WTiSi2 (space group Pmc21), +2% uniaxial strain along [001], other dimensions held | GGA-PBE | average DOS within approximately ±0.2 eV of the Fermi level 0.728 states/eV per atom
Se (space group C2/m), at 3 GPa | LDA | average electron speed at the Fermi level 6.638 10⁵ m/s
zinc telluride (ZnTe) (space group F-43m), at 2 GPa | RPBE+D3 | calculated Eg (direct) 1.440 eV [experimental value: ZnTe (F-43m) at ambient pressure: band gap = 2.39 eV (2 K)]
NbW3Se6Te2 (space group Pm), +1.6% uniaxial strain along [010] | WC (remark: doubtful) | average DOS within approximately ±0.4 eV of the Fermi level 0.274 states/eV per atom
In4GaAlN6 (space group Cm) | r²SCAN | volume per atom 13.8 Å³ per atom
Mn5CuSe6 (space group R-3) | GGA-PBE (remark: not the ground state) | volume per atom 18.7 Å³ per atom
HfZrSnO6 (space group P3m1) | MACE-MPA-0 (machine-learned potential) (remark: without LO-TO splitting) | top zone-centre optical mode 600 cm-1
reidite (zirconium(IV) silicate) (space group I41/a), +2% biaxial strain in the (100) plane, other dimensions held | GGA-PBEsol | average nearest-neighbor distance ⟨dNN⟩ 1.753 Å | minimum first-shell coordination distance d_min of O 1.672 Å | largest O–ligand distance in the first coordination shell 1.674 Å
B19 TiPd (space group Pmma), +4.5% uniaxial strain along [010] | LDA | volume per atom 14.9 Å³ per atom [experimental value: unstrained TiPd (Pm-3m): volume = 16.08 Å³/atom (diffraction)]
ZrHfNbN3 (space group Imm2), on the lattice of ZrTiNbN3 | GGA-PBEsol | average nearest-neighbor distance ⟨dNN⟩ 2.176 Å | average distance from the Hf site to its 6 nearest neighbors 2.171 Å
ordered AlSe0.75S0.25 (space group P3m1), -1.5% biaxial strain in the (0001) plane | PBE+D3(BJ) (remark: without LO-TO splitting) | top zone-centre optical mode 480 cm-1
CaZrV2O8 (space group I-4m2) | r²SCAN | magnetic moment 0.00 Bohr magnetons per atom